Simulation summary

argutite (germanium oxide), (101) slab, 7.3-Å-thick slab by HSE06@PBE => theoretical smallest valence-to-conduction band gap at the same k-point 3.542 eV; vs experimental value: bulk GeO2 (rutile, P42/mnm): band gap = 4.68 eV (10 K, optical absorption)
(110)-oriented zinc-blende gallium(III) nitride surface, 6.4-Å-thick slab by HSE06@PBE => theoretical smallest valence-to-conduction band gap at the same k-point 2.876 eV; vs experimental value: bulk GaN (zincblende, F-43m): band gap = 3.3 eV (0 K, direct)
SrPbBr2I2 [C2/m, no. 12], 2D sheet, thickness 1 layer by HSE06@PBE => theoretical smallest valence-to-conduction band gap at the same k-point 3.962 eV
LuNaSSe [I41md], (100) surface, 11.2 Å film by HSE06@PBE => theoretical smallest valence-to-conduction band gap at the same k-point 3.289 eV
half-Heusler TiPtGe [F-43m], (110) surface, 12.5 Å film by optB88-vdW (remark: doubtful: the gap is so narrow that the bands may be crossed or inverted) => theoretical smallest valence-to-conduction band gap at the same k-point 0.162 eV
Si2GeSn [R3m], (11-20) surface, 10.3 Å film, hydrogen-capped by HSE06 => theoretical smallest valence-to-conduction band gap at the same k-point 1.642 eV
α-quartz SiO2 [P3221], (0001) surface, 5.5 Å film by r2SCAN+D4 => theoretical smallest valence-to-conduction band gap at the same k-point 4.317 eV; vs experimental value: bulk SiO2 (P42/mnm): optical gap = 8.75 eV (single crystal, 290 K, optical absorption threshold)
(100)-oriented GeSiO4 surface [Cmmm, no. 65], 12.1-Å-thick slab by HSE06@PBE => theoretical smallest valence-to-conduction band gap at the same k-point 4.738 eV